Calculated properties

DFT (PBEsol) predicts that monoclinic BaAl2O4 (barium aluminate) (C2) (-2.4% [001] uniaxial strain) has a computed energy gap of 4.2 eV. As measured, BaAl2O4 (P63) has an optical gap of 6.5 eV (roughly, at 10 K, by ultraviolet excitation spectroscopy, on a powder). GW (G0W0 from PBE) gives half-Heusler lithium zinc phosphide a computed energy gap of 1.8 eV. Experimentally, it has a band gap of 2.04 eV (direct). PBE0 predicts that trigonal Na3H2F (P-3m1) has a computed energy gap of 5.5 eV. DFT-LDA predicts that tetragonal CuHg2ScSe4 (I-4) has a computed energy gap of 0.5 eV. HSE06 hybrid DFT predicts that tetragonal SnSi7 (I-42m) has a computed energy gap of 1.0 eV. DFT (PBEsol) predicts that tetragonal MgLi2SiTe4 (I-42m) (under uniaxial strain of +2% in the [100] direction, other dimensions fixed) has a computed energy gap of 1.5 eV. mBEEF predicts that trigonal Sn2SiC (P3m1) (+1% [0001] uniaxial strain) has a computed energy gap of 0.0 eV. HISS gives Hf5Ag (P4/mmm) a computed energy gap of 0.0 eV.